Computed values

DFT-r2SCAN run on NiPtAl2Si2(001) surface (P-4m2, #115), NSP calculation finished: surface energy = 1.8 J m⁻²
DFT-r2SCAN run on Y4TaN5 (I4/m, #87) finished: calculated density = 7.46 g/cm^3, formation energy with respect to competing phases = 74 meV per atom, cohesive energy of the solid = 6.60 eV per atom, density of states at the Fermi level = 0.23 per eV per atom
r2SCAN+U run on FeSbO4 (I41md, #109), temperature: 300 (remark: without scattering by spins) finished: lattice thermal conductivity along the most conductive direction at 300 K (BTE, r2SCAN+U) = 24.18 W/(m K), average κ_L at 300 K without isotope scattering (r2SCAN+U, phonon BTE) = 22.47 W/(m K), lattice thermal conductivity along the a axis at 300 K from the Boltzmann transport equation with r2SCAN+U = 21.44 W/(m K), lattice thermal conductivity along the b axis at 300 K (BTE, r2SCAN+U) = 21.44 W/(m K), κ_ph ∥ c (300 K, BTE, r2SCAN with Hubbard U) = 24.18 W/(m K)
DFT-r2SCAN run on SrZn2O3 (Imm2, #44) finished: max. k_t² = 28.6 %, maximum longitudinal piezoelectric strain coefficient = 38.3 pC/N, maximum longitudinal piezoelectric constant e_33 = 2.03 C/m2, maximum e31,f = 2.64 C/m2, piezoelectric voltage coefficient g_33 along the direction of its maximum = 210.6 mV m/N, largest ratio of the squared effective piezoelectric coefficient e31,f to the absolute permittivity = 52.0 GPa
r2SCAN+U run on CrF2 (Pbca) finished: calculated density = 4.04 g/cm^3, formation energy with respect to competing phases = 14 meV per atom [measured: CrF2 (P21/c): density 3.79 g/cm³ (298 K)]
DFT-r2SCAN run on CaSn(BO3)2 (R-3, #148), temperature: 300 finished: largest principal value of the r2SCAN BTE lattice thermal conductivity tensor at 300 K = 13.04 W/(m K), directionally averaged lattice thermal conductivity κ_l at 300 K for a monoisotopic composition (Peierls–Boltzmann equation, r2SCAN) = 11.47 W/(m K), 4ph scattering rate Γ_4ph normalised by the total rate for heat-carrying modes at 300 K (BTE with r2SCAN force constants) = 4.3 %, r2SCAN BTE mean free path Λ_50 at 50% thermal conductivity accumulation at 300 K = 52.9 nm, κ_lat along the a axis at 300 K from the phonon Boltzmann equation in r2SCAN = 13.04 W/(m K), lattice thermal conductivity along the b axis at 300 K (BTE, r2SCAN) = 13.04 W/(m K)
r2SCAN+rVV10 run on Ga2OCl4 (P-1, #2) finished: net spin moment = 0.0 μB per atom
r2SCAN+rVV10 run on Rb4O (I4/mmm), (100) surface finished: surface energy = 0.1 J m⁻²
r2SCAN+rVV10 run on (NO2)W2F13 (P-1) finished: incompressibility = 17 GPa
DFT-r2SCAN run on Mo3Si4As4Se2S6 (Cm) (remark: without LO-TO splitting) finished: highest Γ-point phonon frequency = 523 cm-1
r2SCAN, of the electrons alone, at long wavelengths run on ordered BaHf0.5Zr0.5O3 (Fm-3m, #225) finished: Δn = 0.000, refractive index (RI) = 2.100
derived from AMSET without the carriers' screening of phonons (r2SCAN's bands fitted to HSE06's, with spin-orbit coupling), and from the phonons' Boltzmann equation (r2SCAN+rVV10) run on orthorhombic SnSe (Pnma, #62) finished: maximum n-type thermoelectric figure of merit at 600 K (κ_L scaled from 300 K) = 0.69
r2SCAN+rVV10 run on ThRhPt2 (P4/mmm, #123), NSP calculation finished: calculated density = 16.71 g/cm^3, cohesive energy of the solid = 7.08 eV per atom, density of states at the Fermi level = 0.661 per eV per atom
DFT-r2SCAN run on Li3Al2Ge3 (P63/mcm) finished: E_form = -0.1 eV per atom
r2SCAN+rVV10 run on AgBiO2(110) surface (Pca21, #29) finished: valence band maximum below the vacuum level = 4.7 eV
DFT-r2SCAN run on CsBaBi (Pnma, #62) finished: incompressibility = 16 GPa
G0W0 from r2SCAN run on MgPdO3 (R-3, #148) finished: G₀W₀ conduction-band complexity factor = 5.4, smallest principal electron effective mass (G₀W₀) = 1.63 m₀, G0W0 electron effective mass along the heaviest direction = 2.73 m₀, assured electron complexity factor (G0W0) = 5.4, assured electron density-of-states effective mass (G0W0) = 6.85 m₀
r2SCAN, with independent particles run on NbNi2Zn (Pmmn) finished: 365 nm k value of the film = 3.32, thin-film refractive index (n) at λ = 365 nm = 3.18
r2SCAN+rVV10 run on 1T-SnSe2 (P-3m1) finished: calculated direct gap E_g^dir = 1.45 eV [measured: smallest direct gap 1.62 eV (CdI2 type (C6), direct transition, optical absorption)]
DFT-HSE06 run on MgAlPS (P3m1) finished: cell volume per atom = 22 Å³/atom
DFT-r2SCAN run on half-Heusler ThRhSb finished: calculated density = 10.07 g/cm^3, formation energy with respect to competing phases = -118 meV per atom, cohesive energy of the solid = 5.82 eV per atom
r2SCAN+U run on Cu2AsO4 (P-1, #2) finished: calculated direct gap E_g^dir = 0.82 eV
AMSET without the carriers' screening of phonons (r2SCAN's bands fitted to HSE06's, with spin-orbit coupling) run on YCuZnAsP (P3m1, #156), temperature: 900, bands: hse06, carriers: electrons, doping: 19 finished: AMSET electron drift mobility at T = 900 K = 36 cm² V⁻¹ s⁻¹, electron mobility μ_e at 900 K along the second-highest-mobility axis (AMSET) = 43 cm² V⁻¹ s⁻¹, polar optical phonon (POP) fraction of intrinsic electron scattering at 900 K = 86 %, electron POP scattering rate at 900 K (undoped crystal) = 91.9 per ps, AMSET carrier mobility at an n-type doping level of 10¹⁹ cm⁻³ and T = 900 K = 34 cm² V⁻¹ s⁻¹, electrical conductivity at an electron concentration of 10¹⁹ cm⁻³ and 900 K (AMSET) = 112 S/cm
r2SCAN+U run on Tm2CrSbO7 (Imma) finished: incompressibility = 202 GPa
DFT-HSE06 run on ordered Cd0.5Zn0.5Se (I-42d, #122) finished: calculated direct gap E_g^dir = 1.83 eV, calculated band-gap energy (incl. SOC) = 1.70 eV, calculated density = 5.39 g/cm^3, formation energy with respect to competing phases = 6 meV per atom [measured: Cd0.5Zn0.5Se (alloy, F-43m): band gap 2.1 eV (experimental value quoted from Adachi's 2009 compilation)]
DFT-r2SCAN run on RbNbO3 (P4mm, #99) finished: electronic dielectric constant = 3.89, lowest zone-centre optical mode frequency = 114 cm-1, max. Gamma-point phonon frequency (incl. LO/TO splitting) = 914 cm-1
Meep, on r2SCAN with the gap of HSE06 run on Ba3HfTa2S9 (P63/mmc, #194) finished: extinction ratio of the wire grid at 248 nm = 32.5 dB, WGP transmittance at 248 nm = 45 %
DFT-PBEsol run on Ta2Nb4InSn (Pmmm, #47) finished: E_form = -0.1 eV per atom
DFT-r2SCAN run on SrHgB2O5 (P-1), gap: HSE06, wavelength: 589, thickness: 500 finished: calculated Kane energy parameter of the lowest vertical band-to-band transition = 0.00 eV
r2SCAN+rVV10 run on LiNiGa2 (P4/mmm) finished: hyperbolic bandwidth = 0.00 eV, chroma √(a*² + b*²) = 5, lightness L* = 78, color coordinate a* = 0.00, colour coordinate b* = 5, lowest plasma energy ħω_p over all polarisations = 6.30 eV
DFT-HSE06 run on Cs3VO4 (Pnma, #62) finished: calculated bandgap = 5.2 eV
r2SCAN+rVV10 run on Mg2InSbTe2 (P63mc), (21-30) surface finished: surface energy = 0.5 J m⁻²